[DFT (r2SCAN)] hexagonal Nb₅AlC₂ (P-6m2): atomic volume = 15 Å3/atom
[DFT (r2SCAN)] orthorhombic HfTaW₂C₄ (Cmmm): atomic volume = 11 Å3/atom
[PET-OMAD-S+D3(BJ) (machine-learned potential)] orthorhombic CsMgAgS₂ (Cmme), +3% biaxial strain in the (010) plane: atomic volume = 25 Å3/atom
[hybrid DFT (HSE06)] orthorhombic Ti₃Mo₂WGe₂Si (Amm2): atomic volume = 15 Å3/atom
[TPSS] tetragonal Al₄AsSb₃ (P-4m2), -1% uniaxial strain along [100]: atomic volume = 28 Å3/atom
[r2SCAN+rVV10] Ba2HFCl2 (P-4m2): atomic volume = 23 Å3/atom
[hybrid DFT (HSE06)] orthorhombic Ti₂GeSi₂ (Immm): atomic volume = 15 Å3/atom
[PET-OMat-S (machine-learned potential)] rhombohedral MgAl₄As₄Se (R3m): atomic volume = 24 Å3/atom
[hybrid DFT (HSE06)] monoclinic BePbSn₂Te₄ (P2/m): atomic volume = 30 Å3/atom
[r2SCAN+D3(BJ)] monoclinic Mo₂ReSSe₅ (Cm), -1.6% biaxial strain in the (001) plane: atomic volume = 19 Å3/atom
[DFT (r2SCAN)] monoclinic Al₃SeS (P2/m): atomic volume = 20 Å3/atom
[HSE06+D3(BJ)] trigonal Li₂ThBr₆ (P-31m): atomic volume = 28 Å3/atom
[B3LYP+SOC] monoclinic Cd₂Sn₂AsP₂Sb (C2): atomic volume = 30 Å3/atom
[CHGNet 0.3.0 (machine-learned potential)] antiperovskite Ca₃SnO, -3% uniaxial strain along [111]: atomic volume = 23 Å3/atom [observed: unstrained Ca3SnO (Pm-3m): volume = 22.59 Å³/atom (diffraction)]
[PET-OMAD-S (machine-learned potential)] tetragonal Ga₂AlNP₂ (I-4m2), -1.2% biaxial strain in the (001) plane: atomic volume = 17 Å3/atom
[DFT (r2SCAN)] In3GaAs4 (Amm2): atomic volume = 28 Å3/atom